| Crystal | Space group | System | Theory | Result | expt. |
|---|---|---|---|---|---|
| Mg5ZnO6 | #65 | Sb at the Mg position (site 2 of 3), sublattice concentration 1/10 | PBEsol | length of lattice vector a 4.334 Å; b-axis length 13.15 Å; c-axis lattice parameter 4.303 Å; mean dopant-site bond length (CN = 6) 2.292 Å; change in average atomic volume 8.695 % | - |
| BaSn2 | #164 | Cs at the Ba position, Cs doping level: 25% | PBEsol | length of lattice vector a 4.668 Å; c-axis lattice parameter 5.639 Å; mean dopant-site bond length (CN = 6) 3.549 Å; change in average atomic volume 3.436 % | - |
| TaMo3N4 | #187 | C at the N position (next to 3 Mo and 3 Ta), C doping level: 25% | PBEsol | length of lattice vector a 2.875 Å; c-axis lattice parameter 11.38 Å; mean dopant-site bond length (CN = 6) 2.190 Å; change in average atomic volume 1.411 % | - |
| wurtzite AlP | P63mc | As substituting for P, 1 in 18 | PBE | length of lattice vector a 3.896 Å; c-axis lattice parameter 6.389 Å; mean dopant-site bond length (CN = 4) 2.452 Å; change in average atomic volume 0.662 % | - |
| GeSi5N8 | Pm | C substituting for N (site 5 of 8), 6.25% C | r2SCAN | length of lattice vector a 7.696 Å; b-axis length 2.952 Å; c-axis lattice parameter 7.728 Å; mean dopant-site bond length (CN = 3) 1.806 Å; change in average atomic volume 1.330 % | - |
| Ga2Al3As4Sb | R3m | - | PBE | length of lattice vector a 4.134 Å; c-axis lattice parameter 50.67 Å; ρ 4.264 g/cm³; mean NN distance 2.506 Å; minimum nearest-neighbour distance 2.484 Å | - |
| CaAg2P2 | #139 | - | PBE | length of lattice vector a 4.193 Å; c-axis lattice parameter 11.03 Å | - |
| Ge7Si3 | Cm | - | PBE | length of lattice vector a 6.950 Å; b-axis length 4.013 Å; c-axis lattice parameter 16.52 Å | - |
| CuAl2-type Zr2Ni | - | Au at the Ni position, sublattice concentration 1/8 | PBE | length of lattice vector a 6.565 Å; c-axis lattice parameter 5.245 Å; mean dopant-site bond length (CN = 10) 2.828 Å; change in average atomic volume 2.069 % | - |
| Sn2Si4C5Ge | #156 | - | r2SCAN | length of lattice vector a 3.356 Å; c-axis lattice parameter 16.90 Å | - |
| HfCo2 | Fd-3m | Pt substituting for Co, 1 in 16 | PBEsol | length of lattice vector a 6.809 Å; mean dopant-site bond length (CN = 6) 2.486 Å; change in average atomic volume 2.332 % | - |
| L12 YIn3 | - | - | PBEsol | length of lattice vector a 4.553 Å; ρ 7.623 g/cm³; mean NN distance 3.220 Å; minimum nearest-neighbour distance 3.220 Å | a = 4.593 Å |
| CuAl2O4 | #141 | Sb at the Cu position, sublattice concentration 1/4 | PBEsol | length of lattice vector a 5.813 Å; c-axis lattice parameter 8.177 Å; mean dopant-site bond length (CN = 4) 2.057 Å; change in average atomic volume 4.525 % | - |
| Co7AuIn4 | #10 | Al at the In position (next to 1 Au, 10 Co and 3 In), sublattice concentration 1/8 | r2SCAN | length of lattice vector a 5.327 Å; b-axis length 4.285 Å; c-axis lattice parameter 7.494 Å; mean dopant-site bond length (CN = 14) 2.741 Å; change in average atomic volume -0.841 % | - |
| Cd2AlNbS6 | #146 | - | PBE | length of lattice vector a 6.395 Å; c-axis lattice parameter 18.40 Å | - |
| HfC | #139 | N at the C position, 25% N doping, +1% biaxial strain in the (001) plane | PBEsol | length of lattice vector a 3.289 Å; c-axis lattice parameter 4.554 Å; mean dopant-site bond length (CN = 6) 2.310 Å; change in average atomic volume -0.706 % | - |